Computed values

ScZrRhZn in P4mm, no. 99 / r2SCAN / bulk modulus K 120 GPa
Mo<sub>3</sub>IrB<sub>3</sub> in Cmcm, no. 63 / r2SCAN / bulk modulus K 324 GPa
Fe<sub>2</sub>RhPd in P4/mmm, no. 123 / r2SCAN / bulk modulus K 189 GPa
La3ScAl2O9 in P-3m1 / r2SCAN / bulk modulus K 194 GPa
Ag6InBr12 in R-3 / r2SCAN+rVV10 / bulk modulus K 29 GPa
YCu4Al8 in I4/mmm / r2SCAN / bulk modulus K 114 GPa
LaSnSi in Cmcm, no. 63 / r2SCAN / bulk modulus K 66 GPa
C40 titanium disilicide / r2SCAN / bulk modulus K 151 GPa; vs expt.: TiSi2 (Fddd): bulk modulus = 148.9 GPa (single crystal, Hill average of Nakamura's measured elastic constants)
Ag<sub>4</sub>InSn in F-43m, no. 216 / r2SCAN / bulk modulus K 79 GPa
perovskite YGaO<sub>3</sub> in Pnma, no. 62 / r2SCAN / bulk modulus K 200 GPa
Ba2Sn2Ge in C2/m / r2SCAN / bulk modulus K 30 GPa
Sc<sub>2</sub>ZnIn in P4/mmm, no. 123 / r2SCAN / bulk modulus K 78 GPa
La<sub>3</sub>Au<sub>2</sub>Ge<sub>2</sub> in C2/m, no. 12 / r2SCAN / bulk modulus K 70 GPa
Rb2NaRhF6 in Fm-3m / r2SCAN / bulk modulus K 49 GPa
La<sub>11</sub>Ru<sub>12</sub>C<sub>18</sub> in I-43m, no. 217 / r2SCAN / bulk modulus K 147 GPa
MgScHfS<sub>4</sub> in Imma, no. 74 / r2SCAN / bulk modulus K 82 GPa